NbFe$_6$Si$_6$ (#191); PBEsol; magnetic moment per atom 0.54 μB/atom
Ru$_2$CoNi (#156); BLYP; magnetic moment per atom 0.45 μB/atom
VNF (#65); r²SCAN+D3(BJ) (remark: not the ground state); magnetic moment per atom 0.33 μB/atom
CaEuAl$_8$ (#65); AM05; magnetic moment per atom 0.69 μB/atom
TiBiRu$_2$O$_6$ (#146), +1% (11$\bar{2}$0) biaxial strain; vdW-DF-cx; magnetic moment per atom 0.09 μB/atom
MgMnO2 (Cm); PBE (remark: not the ground state); magnetic moment per atom 1.25 μB/atom
chromium sulfide bromide (#59); HSEsol; magnetic moment per atom 1.00 μB/atom [measured: saturation moment per atom 0.9167 μB (orthorhombic layered van der Waals, single crystal, in a saturating field, magnetization)]
CuAlCr$_4$S$_8$ (#216), under an applied pressure of 3 GPa; PBE; magnetic moment per atom 0.85 μB/atom
Pb$_2$CoZnSe$_4$ (#123); PBEsol (remark: doubtful); magnetic moment per atom 0.19 μB/atom
PtNi$_5$ (#65), -1% uniaxial strain parallel to [001]; PBE; magnetic moment per atom 0.59 μB/atom
Sr$_3$MnSb$_2$O$_9$ (#194); PBE+U; magnetic moment per atom 0.33 μB/atom
GdFeO3-type YVO$_3$, input structure in space group P21/c; PBE; magnetic moment per atom 0.40 μB/atom
cubic potassium hexachlororhenate; PBE0@PBE; magnetic moment per atom 0.33 μB/atom
GdPt4In (F-43m), +0.75% biaxial strain in the (001) plane; rSCAN; magnetic moment per atom 1.18 μB/atom
SrCaFeNbO6 (F-43m); SCAN; magnetic moment per atom 0.10 μB/atom
Mn$_3$FeP$_4$O$_{16}$ (#6); PBE+U; magnetic moment per atom 0.04 μB/atom
TaV3O8 (Amm2), +1% uniaxial strain along [010]; PBEsol; magnetic moment per atom 0.33 μB/atom
VTaO4 (Cmc21), at 5 GPa; LDA+U; magnetic moment per atom 0.33 μB/atom
Pt$_2$CoCu$_9$ (#123); LDA; magnetic moment per atom 0.12 μB/atom
nickel, alternating spin-up and spin-down (001) planes; WC; magnetic moment per atom 0.00 μB/atom [measured: Ni (Fm-3m): saturation moment per atom 0.6 μB (bulk value)]
Ni$_2$MnGa (#225); PBEsol; magnetic moment per atom 1.02 μB/atom [measured: saturation moment per atom 1.04 μB (L21, spontaneous magnetisation at 4.2 or 5 K)]
KRbCr$_2$O$_3$ (#166); PBEsol; magnetic moment per atom 0.96 μB/atom
Mn2AsCl (P4mm), +1.2% biaxial strain in the (001) plane; rev-vdW-DF2; magnetic moment per atom 0.00 μB/atom
Mn$_2$PtGa (#47); LDA; magnetic moment per atom 0.00 μB/atom
ZrMn$_6$Al$_3$As$_3$ (#187), +3% (0001) biaxial strain; PBEsol; magnetic moment per atom 0.92 μB/atom
VNbO$_4$ (#65), +2% (010) biaxial strain; vdW-DF-cx; magnetic moment per atom 0.31 μB/atom
Ni$_6$MnO$_8$ (#166), +1% (0001) biaxial strain; PBEsol+U; magnetic moment per atom 0.20 μB/atom
Mn$_2$P$_2$S$_3$Se$_3$ (#146), +1% (0001) biaxial strain; vdW-DF-cx; magnetic moment per atom 0.00 μB/atom
FeNbS4 (P-6m2); LDA; magnetic moment per atom 0.21 μB/atom
CdMnSSe (#160); AM05 (remark: not the ground state); magnetic moment per atom 1.25 μB/atom
CdMn2Te3 (P-3m1); HSEsol; magnetic moment per atom 0.00 μB/atom
Nb$_2$CoFeS$_2$ (#6); PBE; magnetic moment per atom 0.52 μB/atom